First-principles data

1. anti-CdCl2-type Y₂C, under biaxial strain of +0.8% in the (0001) plane: r²SCAN+D3(BJ)-ATM near-Fermi-level density of states (DOS, window half-width ≈ 0.2 eV) 0.774 states/eV per atom, average electron speed at the Fermi level 2.202 10⁵ m/s, strain energy Es 1.754 meV atom⁻¹, average in-plane stress (σxx + σyy)/2 (tensile > 0) 1.528 GPa
2. IrAgCu₃ [Cm, No. 8], biaxially strained by +3.6% in the (001) plane, cell otherwise fixed: r²SCAN+rVV10 near-Fermi-level density of states (DOS, window half-width ≈ 0.2 eV) 0.576 states/eV per atom
3. Ga2AlN2P [Imm2], +0.8% biaxial strain in the (001) plane: PET-MAD-S 1.6 (machine-learned potential) strain energy Es 1.112 meV atom⁻¹, average in-plane stress (σxx + σyy)/2 (tensile > 0) 1.546 GPa
4. MoVTe₄ [P6̄m2, No. 187], -3% [11̄00] uniaxial strain: r²SCAN+rVV10 calculated electronic band gap 0.22 eV
5. Ru₂CuAl₃ [P4/mmm, No. 123]: GGA-PBEsol volume 13.1 Å³ per atom
6. Ti₃Ru [Immm, No. 71], under biaxial strain of +2% in the (001) plane: r²SCAN (remark: without LO-TO splitting) highest Γ-point phonon frequency 274 1/cm
7. KMg₄Sb₃ [P4/mmm, No. 123]: GGA-PBEsol calculated electronic band gap 0.61 eV
8. Ta₂Pb [I4/mmm, No. 139], under biaxial strain of -1.2% in the (110) plane: r²SCAN near-Fermi-level density of states (DOS, window half-width ≈ 0.2 eV) 0.349 states/eV per atom, average electron speed at the Fermi level 5.574 10⁵ m/s, strain energy Es 5.709 meV atom⁻¹, average in-plane stress (σxx + σyy)/2 (tensile > 0) -4.005 GPa
9. NbS2 [R-3m], at 1.5 GPa: PBEsol+DMFT largest persistent d-electron local moment in the paramagnet 0.158 Bohr magnetons, maximum equal-time d-shell moment 1.674 Bohr magnetons, quasiparticle mass enhancement factor m*/mb 1.108
10. YNiSb [F-43m]: r²SCAN unit-cell parameter a 6.330 Å, density 7.053 g cm⁻³, average distance from each atom to its closest neighbor 2.741 Å, mean nearest-neighbour (NN) distance of yttrium for a coordination number of 4 2.741 Å [measured: a = 6.312 Å (diffraction)]
11. MgSe [R3m, No. 160], +2% [11̄00] uniaxial strain: PBEsol+D3(BJ) calculated min. direct gap 2.598 eV [measured: unstrained MgSe (zinc blende, F-43m): band gap 4.05 eV (300 K)]
12. Cd4SnSe5 [I4/mmm], -2% uniaxial strain along [110]: MS1 calculated electronic band gap 0.00 eV
13. Y₂AgSn [Amm2, No. 38]: HSE03 near-Fermi-level density of states (DOS, window half-width ≈ 0.2 eV) 0.586 states/eV per atom, average electron speed at the Fermi level 3.201 10⁵ m/s
14. Hg₄S₂SeTe [P4̄m2, No. 115]: PET-MAD-S 1.6 (machine-learned potential) formation energy -0.21 eV per atom
15. AuBiTe₂ [R3̄m, No. 166]: TPSS near-Fermi-level density of states (DOS, window half-width ≈ 0.2 eV) 0.378 states/eV per atom, average electron speed at the Fermi level 8.082 10⁵ m/s
16. Ta₂W₃Ni [R3̄m, No. 166]: MACE-MPA-0 (machine-learned potential) Voigt–Reuss–Hill shear modulus 97.48 GPa, E_VRH 261.9 GPa, single-crystal elastic constant C11 454.2 GPa, single-crystal elastic constant C12 245.2 GPa, single-crystal elastic constant C13 189.9 GPa, single-crystal elastic constant C33 373.8 GPa
17. LaGa₂Sb [P4/mmm, No. 123]: HSE06 formation energy -0.64 eV per atom
18. Ga₂Al₃P₅ [Imm2, No. 44]: LDA formation energy -0.52 eV per atom
19. RuB [P-6m2], +2.4% biaxial strain in the (11-20) plane: PET-OMAD-S (machine-learned potential) strain energy Es 21.41 meV atom⁻¹, average in-plane stress (σxx + σyy)/2 (tensile > 0) 14.23 GPa
20. RbLiZnF₆ [P312, No. 149], -1.5% [0001] uniaxial strain: LDA (remark: without LO-TO splitting) highest Γ-point phonon frequency 504 1/cm
21. MgScAu₂ [P6₃/mmc, No. 194]: PET-MAD-S 1.6 (machine-learned potential) volume 19.4 Å³ per atom
22. InGa₅P₆ [P4̄m2, No. 115]: r²SCAN volume 21.1 Å³ per atom
23. La₆Ge₂SeS₃ [C2, No. 5]: HSE06 volume 27.7 Å³ per atom
24. HfNi₃ [Pm3̄m, No. 221]: SCAN formation energy -0.52 eV per atom [measured: HfNi3 (P63/mmc): formation enthalpy -200 kJ/mol]
25. VIrGe [F4̄3m, No. 216]: r²SCAN density 10.77 g cm⁻³, average distance from each atom to its closest neighbor 2.510 Å, unit-cell parameter a 5.797 Å, Ir-site bond length averaged over the 8 nearest neighbours 2.510 Å
26. RbAlSbH [R3m, No. 160]: PET-MAD-S 1.6 (machine-learned potential) lowest zone-center optical phonon frequency (negative if imaginary) 71.20 1/cm
27. MgZnAl [I4mm, No. 107]: HSE12s (remark: without LO-TO splitting) highest Γ-point phonon frequency 242 1/cm
28. Fe₂Co₃Ni [P4mm, No. 99]: r²SCAN formation energy -0.03 eV per atom
29. LaYO3 [Imma]: r²SCANh calculated min. direct gap 5.165 eV
30. WIn2AsO8 [Cmmm]: LDA near-Fermi-level density of states (DOS, window half-width ≈ 0.4 eV) 0.115 states/eV per atom
31. Mg₂Hg₂ZnS₅ [R3m, No. 160]: GGA-PBEsol ΘD (elastic) 227.8 K
32. Sn₄S₃Se [Pmmm, No. 47]: r²SCAN maximum zone-centre vibrational frequency of the computational cell 209.6 1/cm